Calculated properties

Q: What does MS1 give for Pb3STe2 [Imm2, orthorhombic] (same cell size and shape as Hg3STe2) (remark: doubtful: the cells may differ in a second way, such as a distortion that only some of them made, so their differences needn't come from the stated change)?
A: The calculated band-gap energy is 0.00 eV.

When MoSe2 (R3m) is measured, the optical gap is 1.54 eV (nanostructure, 1 layer, photoluminescence).
Task: estimate the r²SCAN+D3(BJ) result for 3R-MoSe2 [R3m].
Answer: calculated band-gap energy 0.98 eV

Task: estimate the PBEsol+D3(BJ) result for InSnAs [F-43m, cubic].
Answer: calculated band-gap energy 0.00 eV

Task: estimate the DFT (LDA) result for CsIF6 [R-3, rhombohedral] (-2% (10-10) biaxial strain).
Answer: calculated band-gap energy 3.74 eV

Task: estimate the r²SCAN-L result for CaLa [P-3m1, trigonal].
Answer: calculated band-gap energy 0.00 eV

Q: What does DFT-HSE06 give for Rb4Na2AsP [P-6m2, hexagonal]?
A: The calculated band-gap energy is 0.71 eV.

Experiment gives CdZn3O4 (alloy, P63mc) a band gap of 2.46 eV (film, near-band-edge luminescence).
Task: estimate the DFT-PBEsol result for CdZn3O4 [P-4m2] (+0.5% uniaxial strain along [001]).
Answer: calculated band-gap energy 0.18 eV

Q: What does MS0 give for Ca2Au3Ga [Pmm2, orthorhombic] (same cell size and shape as Ba2Au3Ga)?
A: The calculated band-gap energy is 0.00 eV.

Q: What does DFT (LDA) give for SnIn2Se4 [R-3m, rhombohedral]?
A: The calculated band-gap energy is 0.00 eV.

Q: What does v2-sregTM give for RuPt2Al4 [R-3m, rhombohedral] (uniaxial strain ε = -2% along [0001])?
A: The calculated band-gap energy is 0.00 eV.

Q: What does HSE03 give for ZnCd3SSe2Te [Cm, monoclinic]?
A: The calculated band-gap energy is 1.17 eV.

Task: estimate the DFT-HSE06 result for Ac4N2SeO2 [C2/m, monoclinic].
Answer: calculated band-gap energy 1.69 eV

Q: What does WC give for Tl2ZrF6 [P-3m1, trigonal] (P = 7.5 GPa)?
A: The calculated band-gap energy is 4.39 eV.

Q: What does DFT-HSE06 give for TiHg [Pmma] (on the lattice of TiAu)?
A: The calculated band-gap energy is 0.00 eV.

When MgO2 (Pa-3) is measured, the optical gap is 4.41 eV (nanostructure, UV-Vis absorption).
Q: What does optB88-vdW give for MgO2 [Pa-3, cubic] (-4.5% (001) biaxial strain)?
A: The calculated band-gap energy is 3.77 eV.

Q: What does DFT-HSE06 give for Al2In2PAsSb2 [Fmm2, orthorhombic]?
A: The calculated band-gap energy is 0.85 eV.